DFT results

TPSSh gives arsenopyrite FeAsS (P = 1.5 GPa) a calculated band gap of 1.29 eV. As measured, FeAsS (P21/c) at ambient pressure has a band gap of 0.78 eV.

LAK predicts that Ga$_{4}$AlSb$_{3}$As$_{2}$ [Imm2, no. 44] has a calculated band gap of 0.77 eV.

evGW@r²SCAN gives Sr$_{2}$MgP$_{2}$ [Cmc2$_{1}$, no. 36] a calculated band gap of 2.32 eV.

GGA-PBEsol predicts that GaBr2I [P63/mmc] (-0.5% biaxial strain in the (11-20) plane) has a calculated band gap of 0.80 eV.

vdW-DF3-opt2 gives HfSnO$_{4}$ [I$\bar{4}$m2, no. 119] ((110) biaxial strain, ε = -0.8%) a calculated band gap of 3.01 eV.

HSE predicts that Sc$_{3}$TaO [Pm$\bar{3}$m, no. 221] has a calculated band gap of 0.00 eV.

evGW0@r²SCAN gives AgBO$_{2}$ [Cc, no. 9] a calculated band gap of 3.52 eV.

vdW-DF3-opt1 gives IrPt2Al2 [P-3m1] (at 20 GPa) a calculated band gap of 0.00 eV.

HSE predicts that AgPd$_{2}$Sn [P4mm, no. 99] has a calculated band gap of 0.00 eV.

r²SCAN gives Be$_{2}$Zn$_{2}$Te$_{3}$Se [Pm, no. 6] a calculated band gap of 1.93 eV.

r²SCAN gives InB3N2Sb2 [P-4m2] a calculated band gap of 0.00 eV.

r²SCANh gives Sr4CaS5 [I4/mmm] a calculated band gap of 3.48 eV.

HSE gives Ca6ZrSe8 [Fm-3m] (at 1 GPa) a calculated band gap of 2.52 eV.

HSE gives InSbF$_{6}$ [C2/m, no. 12] (sheared by +1.5% between the [100] and [010] axes) (remark: doubtful: the cells may differ in a second way, such as a distortion that only some of them made, so their differences needn't come from the stated change) a calculated band gap of 4.33 eV.

HSE gives Na$_{2}$SnBr$_{4}$ [Cmmm, no. 65] a calculated band gap of 3.42 eV.

TPSSh gives Mg$_{2}$LaTaSe$_{6}$ [R$\bar{3}$, no. 148] a calculated band gap of 1.16 eV.

WC gives Sc$_{3}$Sb$_{2}$Se [Immm, no. 71] (-3.6% [100] uniaxial strain) a calculated band gap of 0.00 eV.

GGA-PBEsol gives In$_{2}$Al$_{4}$P$_{3}$Bi$_{3}$ [P3m1, no. 156] (constrained to the In$_{2}$Al$_{4}$P$_{3}$Sb$_{3}$ lattice) a calculated band gap of 0.00 eV.

HISS gives MgZn$_{2}$Se$_{3}$ [Imm2, no. 44] a calculated band gap of 3.22 eV.

HSE gives Hf$_{2}$Ge [I4/mcm, no. 140] (+0.5% [110] uniaxial strain) a calculated band gap of 0.00 eV. Measurements on unstrained Hf2Ge (I4/mcm) find a band gap of 0 eV (metallic, no gap).

HSE gives NaMg$_{4}$Sb$_{3}$ [P4/mmm, no. 123] (P = 2 GPa) a calculated band gap of 0.57 eV.

HSE03 gives Ti$_{3}$RhZn$_{2}$ [P4mm, no. 99] a calculated band gap of 0.00 eV.

HSE gives Cu$_{4}$AgIn [C2/m, no. 12] (constrained to the Au$_{4}$AgIn lattice) a calculated band gap of 0.00 eV.

OFR2 gives Y$_{3}$As$_{2}$Bi [P$\bar{3}$m1, no. 164] a calculated band gap of 0.00 eV.

HSE12 predicts that NiPt2Au9 [C2/m] has a calculated band gap of 0.00 eV.

HSE gives SiGe3S4Se4 [P1] a calculated band gap of 3.08 eV.

HSE gives α-SnS [Pnma] a calculated band gap of 1.36 eV. In the lab, SnS (Pnma) shows a band gap of 1.1 eV.

mTASK gives SnSH2 [Cm] a calculated band gap of 3.19 eV.

HSEsol predicts that Sn2GeSTe2 [P3m1] has a calculated band gap of 0.51 eV.

GGA-PBEsol gives CaPbSSe [R3m, no. 160] a calculated band gap of 1.44 eV.

PBEsol+D3 gives In$_{4}$Sb$_{3}$Bi [P$\bar{4}$3m, no. 215] a calculated band gap of 0.00 eV.

GLLB-SC gives Au$_{2}$InAlS$_{2}$Se$_{2}$ [C2, no. 5] a calculated band gap of 2.66 eV.